| Formula | Symmetry | System | Functional | Average volume per atom [Å3/atom] | experiment |
|---|---|---|---|---|---|
| B2 NiAl | Pm-3m | at 4.5 GPa | MACE-MPA-0 (machine-learned potential) | 11.7 | NiAl (Pm-3m) at ambient pressure: volume 11.96 Å³/atom (diffraction) |
| beta′-AgZn | #221 | - | PW91 | 16.1 | volume 15.72 Å³/atom (diffraction) |
| ordered Sn<sub>0.75</sub>Ge<sub>0.25</sub>O | #12 | at 4.5 GPa | rev-vdW-DF2 | 15.5 | - |
| Cd<sub>2</sub>MgO<sub>4</sub>Zn | #156 | biaxial ε<sub>∥</sub> = +2.4%, (10-10) plane | GGA-PBEsol | 14.2 | - |
| CdPbSSe | #156 | +1% [11-20] uniaxial strain | r²SCAN | 25.1 | - |
| lithium indium ditelluride (LiInTe<sub>2</sub>) | #166 | - | GGA-PBEsol | 26.2 | - |
| CdCl2 | R-3m | +1.5% biaxial strain in the (0001) plane | r2SCAN+D3(BJ) | 25.0 | unstrained CdCl2 (R-3m): volume 24.94 Å³/atom (diffraction) |
| Cd3SSe2 | Imm2 | - | LDA | 26.4 | - |
| HfLaLiO6Ti | F-43m | at 2.5 GPa | GGA-PBE | 12.5 | - |
| rock-salt sodium iodide | - | biaxial ε<sub>∥</sub> = +1%, (111) plane | AM05 | 34.5 | unstrained NaI (Fm-3m): volume 33.90 Å³/atom (diffraction) |
| 1T-tantalum(IV) selenide | #164 | - | LDA | 20.7 | TaSe2 (P63/mmc): volume 21.67 Å³/atom (diffraction) |
| AlMnBi2O6 | P4/mmm | - | LDA | 10.6 | - |